Computed values

| Formula | Symmetry | Method | Volume [Å³ per atom] | observed |
|---|---|---|---|---|
| AgS6Sb2Ta | P21/c | r²SCAN+rVV10 | 23.4 | - |
| Cu2RuO3 | P-1 | r2SCAN | 11.4 | - |
| Ir2O6Si | P42/mnm | r2SCAN | 9.7 | - |
| GeO3Zn2 | P21/c | r2SCAN | 13.4 | - |
| SiTi2Zn3 | Fmmm | r2SCAN | 14.8 | - |
| AuSn2SiAs3 | P1 | r²SCAN+rVV10 | 23.2 | - |
| GeLi2Mn3O6 | P-31m | r²SCAN+U | 10.5 | - |
| SnNb2SbO7F | P21 | HSE06 | 14.3 | - |
| AlAu | P213 | r2SCAN | 16.5 | - |
| Al2O2(CO3) | Pca21 | HSE06+D3 | 10.2 | - |
| TiP3N6 | C2/c | r²SCAN+rVV10 | 10.6 | - |
| O3OsTa2Th | Cmme | r2SCAN | 14.8 | - |
| Rh2Se4Sr | Pca21 | r2SCAN | 22.2 | - |
| Hf3MnN3 | P4/nmm | r2SCAN | 12.0 | - |
| Cl2F4K2Re | P-1 | r2SCAN | 20.4 | - |
| YVO4 | P4/nbm | r2SCAN | 11.7 | YVO4 (I41/amd): volume = 13.28 Å³/atom (diffraction) |